Computed values

[DFT-PBE] In2Ga2AlAs5 [R3m]: a-axis lattice constant = 4.185 Å, unit-cell parameter c = 51.40 Å
[DFT-PBE] intermetallic Mn2Al5 [P4/mbm, tetragonal]: a-axis lattice constant = 8.787 Å, unit-cell parameter c = 2.697 Å, mass per unit volume = 3.904 g/cm^3, average nearest-neighbor distance = 2.620 Å, shortest interatomic distance d_min = 2.590 Å
[DFT-PBE] half-Heusler PtTiGe: a-axis lattice constant = 5.988 Å; vs observed: a = 5.935 Å (powder, diffraction)
[DFT-PBEsol] Al2TeSe, point defect Sb_Se in a sheet, on 1 of 9 sublattice sites: a-axis lattice constant = 3.931 Å, height difference Δz between the highest and lowest atoms = 5.049 Å, average nearest-neighbor distance at the 3-coordinate dopant site = 2.638 Å, per-atom area change ΔA/A0 = 1.774 %
[DFT-r2SCAN] PdNiSi2 (palladium nickel silicide) [Pmn2_1, orthorhombic]: a-axis lattice constant = 3.385 Å, lattice parameter b = 5.391 Å, unit-cell parameter c = 5.882 Å
[DFT-PBE] GeSi2N4 [Cc, monoclinic], point defect Sb_Si (site 1 of 2), on 1 of 8 sublattice sites: a-axis lattice constant = 6.636 Å, lattice parameter b = 9.552 Å, unit-cell parameter c = 5.813 Å, average nearest-neighbor distance at the 4-coordinate dopant site = 2.120 Å, lattice volume change on a per-atom basis = 5.022 %
[DFT-PBEsol] α-Rh2O3, point defect Pt_Rh, on 1 of 16 sublattice sites: a-axis lattice constant = 5.137 Å, unit-cell parameter c = 13.85 Å, average nearest-neighbor distance at the 6-coordinate dopant site = 2.070 Å, lattice volume change on a per-atom basis = 0.809 %
[DFT-PBEsol] D023 Al3Zr: a-axis lattice constant = 3.987 Å, unit-cell parameter c = 17.18 Å; vs observed: a = 4.009, c = 17.261 Å (diffraction)
[DFT (LDA)] SrLi2GeS4 [I-42m, tetragonal], point defect Bi_Ge, (001)-oriented, in-plane biaxial strain of +0.8%, 1 of 4 sites doped: a-axis lattice constant = 6.505 Å, unit-cell parameter c = 7.660 Å, average nearest-neighbor distance at the 4-coordinate dopant site = 2.531 Å, lattice volume change on a per-atom basis = 2.000 %
[DFT-PBE] pyrite-type MgTe2, point defect I_Te, on 1 of 16 sublattice sites: a-axis lattice constant = 7.124 Å, average nearest-neighbor distance at the 4-coordinate dopant site = 3.063 Å, lattice volume change on a per-atom basis = 0.793 %
[DFT-PBE] intermetallic AgCuNiSn [Pmm2, orthorhombic], point defect In_Sn (site 2 of 2), 25% In substitution: a-axis lattice constant = 4.439 Å, lattice parameter b = 5.473 Å, unit-cell parameter c = 5.135 Å, average nearest-neighbor distance at the 12-coordinate dopant site = 2.824 Å, lattice volume change on a per-atom basis = -0.125 %
[DFT-PBE] NaSnP (sodium tin phosphide) [Cmc2_1, orthorhombic], point defect Si_P, +1% biaxial strain in the (10-10) plane (indexed on the ordered cell), 1 in 8: a-axis lattice constant = 3.971 Å, lattice parameter b = 6.881 Å, unit-cell parameter c = 11.86 Å, average nearest-neighbor distance at the 6-coordinate dopant site = 2.834 Å, lattice volume change on a per-atom basis = 1.396 %